Computed values

| compound | space group | method | result | experiment |
|---|---|---|---|---|
| rock-salt calcium telluride | Fm-3m | vdW-DF-cx | volume per atom 31.7 Å³/atom | volume = 31.93 Å³/atom (diffraction) |
| InB4P4Sb | I-4 | DFT (PBEsol) | calculated bandgap 0.99 eV | - |